Calculated properties

Within PET-MAD-S 1.6 (machine-learned potential), RbAlIn2I6 (space group R3, #146) is found to have a lowest optical phonon at the zone centre (negative if imaginary) of 24.29 cm⁻¹.
Within r2SCAN, LaSc2InN (space group P4/mmm, #123) is found to have a density of 5.608 g/cm³, a mean distance to the nearest neighbour of 2.530 Å, a mean distance from Sc to its 2 nearest neighbours of 2.298 Å and a mean distance from La to its 2 nearest neighbours of 2.508 Å.
Cd4Zn4S7Se (space group P3m1, #156) was studied in PBEsol, where its mean electron mass equals 0.13 m_e.
Within HISS, MgLa2TiO6 (space group C2/m, #12) (+1.2% uniaxial strain along [001]) is found to have a calculated smallest direct gap of 5.721 eV.
SrCaMgAsSb (space group Cmc2_1, #36) was studied in HSE06, where its calculated band gap equals 1.61 eV.
When CaF2 (Fm-3m) is measured, the Young's modulus is 110 GPa. When CaF2 (cubic, Fm-3m) is measured, the Poisson's ratio is 0.29 (polycrystal, 293 K). When CaF2 (fluorite, Fm-3m) is measured, the shear modulus is 42.64 GPa (single crystal, 293 K, Hill average from single-crystal constants, ultrasonic pulse) and the longitudinal speed of sound is 6.655 km/s (298 K, Hill average of single-crystal constants, pulse ultrasonic). Within PBEsol, CaF2 (space group Pnnm, #58) is found to have a shear modulus (Hill average) of 23.74 GPa, a Young's modulus (Hill average) of 63.82 GPa, an energy relative to the fluorite structure of 64.27 meV/atom, a Poisson's ratio (Hill average) of 0.344 and a longitudinal speed of sound in a polycrystal of 6.021 km/s.
Within r2SCAN, Sc2C (space group I4_1/amd, #141) is found to have a density of states within about 0.2 eV of the Fermi level of 0.467 states/eV per atom.
Experimentally, unstrained WO2Cl2 (Cc) has a band gap of 2.8 eV (UV-vis diffuse reflectance). Within M08-SO, WO2Cl2 (space group Pmc21) (-1% biaxial strain in the (100) plane) is found to have a calculated band gap of 5.75 eV.
Within PBEsol, In3Al2P3As2 (space group R3m, #160) is found to have a hole mass (harmonic mean over directions) of 0.168 m_e, a shear modulus (Hill average) of 34.17 GPa, a Young's modulus (Hill average) of 87.91 GPa, an elastic constant C11 of 120.5 GPa and an elastic constant C12 of 45.51 GPa.
Hf3PtS3Se5 (space group P3m1, #156) was studied in r²SCAN+rVV10, where its hole mass (harmonic mean over directions) equals 0.284 m_e.
ordered IrGa0.5Al0.5 (space group P4/mmm, #123) was studied in r2SCAN, where its energy of formation equals -0.75 eV/atom.
Within HSE06, Ti2ZrRh (space group P4/mmm, #123) is found to have an elastic constant C13 of 103.2 GPa, an elastic constant C33 of 187.5 GPa, an elastic constant C44 of 85.24 GPa, a Poisson's ratio (Hill average) of 0.340, a longitudinal speed of sound in a polycrystal of 5.463 km/s and a transverse speed of sound in a polycrystal of 2.692 km/s.
Within r2SCAN, Fr4ZnAs2 (space group R-3m, #166) is found to have a hole mass (harmonic mean over directions) of 1.031 m_e and a highest zone-centre vibration of the computed cell of 320.8 cm⁻¹.
NaAu (space group Fm-3m, #225) was studied in PET-OMAD-S (machine-learned potential) (remark: without LO-TO splitting), where its top optical phonon equals 158 cm-1.
MgGa2Se2Te2 (space group C2) was studied in PBEsol, where its hole mass (harmonic mean over directions) equals 0.268 m_e, its shear modulus (Hill average) equals 17.22 GPa, its Young's modulus (Hill average) equals 43.99 GPa, its Poisson's ratio (Hill average) equals 0.277 and its longitudinal speed of sound in a polycrystal equals 3.393 km/s.
Within PBEsol, BeZnTe2 (space group P-4m2) is found to have a calculated band gap of 1.61 eV.
HgGeF6 (space group R-3, #148) was studied in PBEsol (remark: doubtful), where its hole mass (harmonic mean over directions) equals 3.285 m_e.
Sc3HfAl8 (space group P3m1, #156) was studied in MACE-MPA-0 (machine-learned potential) (remark: without LO-TO splitting), where its top optical phonon equals 426 cm-1.
Within r2SCAN, K2Al2P2S (space group C2/m, #12) is found to have a density of 2.203 g/cm³, a mean distance to the nearest neighbour of 2.545 Å, a lattice constant a of 12.95 Å, a lattice constant b of 3.904 Å, a lattice constant c of 7.892 Å and a β of the conventional cell of 121.3 °.
ScAl4P5 (space group I-4) was studied in r²SCAN+SOC, where its volume equals 21.6 Å³/atom.
PtCu2Ga (space group P4/mmm, #123) was studied in LDA (remark: doubtful: differences from other cells or methods may come from unequal k-meshes, smearings or other settings), where its lowest optical phonon at the zone centre (negative if imaginary) equals 120.1 cm⁻¹.
Within OFR2, YRu (space group Pm-3m, #221) is found to have a density of states within about 0.2 eV of the Fermi level of 0.826 states/eV per atom, a mean Fermi velocity of 5.798 10⁵ m/s, a Drude plasma energy (mean over directions) of 7.008 eV and a resistivity times mean free path, ρλ (mean over directions) of 7.697 10⁻¹⁶ Ω m².
β1-Cu3Al (space group Fm-3m) (+2% uniaxial strain along [001]) was studied in HSE06 (remark: doubtful: the k-mesh, or the interpolation on it, may be too coarse), where its energy relative to the unstrained cell equals 0.247 meV/atom and its uniaxial stress, positive in tension equals 0.501 GPa.
Mg4Zn3CdIn4 (space group P-43m, #215) was studied in vdW-DF-cx (remark: doubtful: it includes the strain energy of another functional's geometry), where its energy of mixing from MgZnIn and MgCdIn in the F-43m structure equals 1.689 meV/atom.
Within LAK, ordered Cs0.25Rb0.75Te (space group Pm, #6) (remark: doubtful: it includes the strain energy of another functional's geometry) is found to have an energy of mixing from CsTe and RbTe in the Pbam structure of 5.808 meV/atom.
Within r2SCAN, HfPt3Zr4N2 (space group Fmmm, #69) is found to have a lowest optical phonon at the zone centre (negative if imaginary) of -295.9 cm⁻¹.
Experimentally, SiC (8-layer polytype, P63mc) at ambient pressure has a band gap of 2.8 eV (optical). 8H-SiC (space group P63mc) (at 2 GPa) was studied in r2SCAN, where its calculated band gap equals 2.13 eV.
Within optB88-vdW, Au2TiAl (space group P4/mmm) (remark: doubtful) is found to have a mean Fermi velocity of 5.018 10⁵ m/s.
Sr4SeSBr4 (space group C2/m, #12) was studied in PET-MAD-S 1.6+D3(BJ) (machine-learned potential), where its bulk modulus equals 23 GPa.
Within WC, YCoAl2 (space group Cmcm, #63) (+1.5% uniaxial strain along [100]) is found to have a density of states within about 0.2 eV of the Fermi level of 0.789 states/eV per atom.
In4NSbPAs (space group Cm, #8) (+1.5% uniaxial strain along [010], other dimensions held) was studied in PBEsol, where its energy relative to the unstrained cell equals 1.598 meV/atom and its uniaxial stress, positive in tension equals 1.419 GPa.
Within r2SCAN, Zr2Si2SeS (space group P4mm, #99) (remark: doubtful) is found to have an energy of mixing from ZrSiS and ZrSiSe in the P4/nmm structure of 8.727 meV/atom.